First-principles data

compound & symmetry & theory & volume [A^3/atom] & measured \\
\hline
Bi2O2Se & I4/mmm & N12 & 18.3 & volume = 18.49 Å³/atom (diffraction) \\
SrN$_2$ & I4/mmm, No. 139 & MS-B86bl & 15.8 & - \\